Simulation summary

1. K2Li2AsBr (R3m): DFT-LDA computed minimum vertical band gap 0.253 eV
2. zinc blende boron phosphide: GGA-PBE D_calc 2.953 g/cm3, mean nearest-neighbor separation 1.969 Å, lattice constant a 4.546 Å, ⟨d⟩ from the B site to its 4 NNs 1.969 Å; vs experiment: density = 2.97 g/cm³ (cubic, theoretical density), a = 4.537 Å (zinc blende)
3. Ge5SiN8 (I-4): GGA-PBEsol (remark: doubtful: it includes the strain energy of another functional's geometry) ΔH_f -0.26 eV atom⁻¹
4. RhCuAl (P3m1): DFT-LDA computed E_g 0.00 eV
5. molybdenum diselenide (MoSe2), freestanding sheet, uniaxially strained in-plane by +2%, normal to a shortest lattice vector, remaining dimensions unchanged: GFN1-xTB (tight binding) (remark: without LO-TO splitting) highest-frequency Γ mode without LO–TO splitting 298 cm-1
6. MgHgS2 (P-4m2): r2SCAN+D4 computed minimum vertical band gap 1.543 eV
7. sodium niobate (NaNbO3) (R3m, No. 160): GLLB-SC computed minimum vertical band gap 5.366 eV; vs experiment: NaNbO3 (Pbcm): smallest direct gap = 4.45 eV (295 K, spectroscopic ellipsometry)
8. Sn6SiO8 (P6_3mc, No. 186), -0.5% [0001] uniaxial strain: HSE06@PBE computed E_g 2.60 eV
9. Ga8TeSe7 (P3m1): PET-OMat-S+D3(BJ) (machine-learned potential) (remark: without LO-TO splitting) highest-frequency Γ mode without LO–TO splitting 295 cm-1
10. HfTi2N3 (C2/m, No. 12), biaxially strained by +3% in the (001) plane: SCAN computed E_g 0.00 eV
11. Cs2BaSnI6 (P4/m, No. 83): PET-OMat-S (machine-learned potential) (remark: without LO-TO splitting) highest-frequency Γ mode without LO–TO splitting 129 cm-1
12. rhombohedral aluminum carbide, biaxially strained by -1.5% in the (0001) plane: GGA-PBEsol electron effective mass m* 0.34 m0
13. W6C5 (C2/m, No. 12), +1.5% [100] uniaxial strain: DFT-LDA density of states within about 0.4 eV of the Fermi energy 0.346 states/eV per atom, uniaxial stress σ (positive in tension) 7.831 GPa
14. scandium(III) selenide (Sc2Se3) (Pnma, No. 62): revTPSS electron effective mass m* 0.68 m0
15. thorium diantimonide (ThSb2) (P4/nmm, No. 129): BLYP ΔH_f -0.75 eV atom⁻¹
16. ordered W0.5Mo0.5S3, freestanding sheet: GGA-PBE (remark: doubtful) E_vac − E_F 5.16 eV
17. ordered In0.4Ga0.6N (C2, No. 5): GGA-PBE minimum optical phonon frequency ω_min at the Γ point (imaginary modes negative) 134.6 cm-1
18. Sr2CdInBi4 (I-4m2, No. 119): LAK (remark: doubtful: it includes the strain energy of another functional's geometry) ΔH_f -0.41 eV atom⁻¹
19. Si3Ge2Sn (P3m1, No. 156), biaxially strained by +2.4% in the (0001) plane: GGA-PBEsol (remark: without LO-TO splitting) highest-frequency Γ mode without LO–TO splitting 415 cm-1
20. lanthanum hexaboride (LaB6) (Pm-3m, No. 221): MACE-MPA-0 (machine-learned potential) ΔH_f -0.58 eV atom⁻¹; vs experiment: formation enthalpy = -400 kJ/mol (cubic hexaboride)
21. ScInAlGaO6 (R3, No. 146), biaxially strained by -1.5% in the (0001) plane: PET-OMat-S+D3(BJ) (machine-learned potential) atomic volume 10.5 Å³/atom
22. ZrSi3O8 (P-4m2, No. 115), biaxially strained by -3% in the (001) plane: GGA-PBEsol electron effective mass m* 0.81 m0
23. PbTiO3 (Pm-3m), on the lattice of PbSnO3: GGA-PBEsol (remark: doubtful) minimum optical phonon frequency ω_min at the Γ point (imaginary modes negative) -307.4 cm-1
24. ordered Mg0.5Zn0.5O (Cm, No. 8): HSE06@PBE computed minimum vertical band gap 3.712 eV; vs experiment: Mg0.5Zn0.5O (alloy, P63mc): band gap = 4.5 eV (film)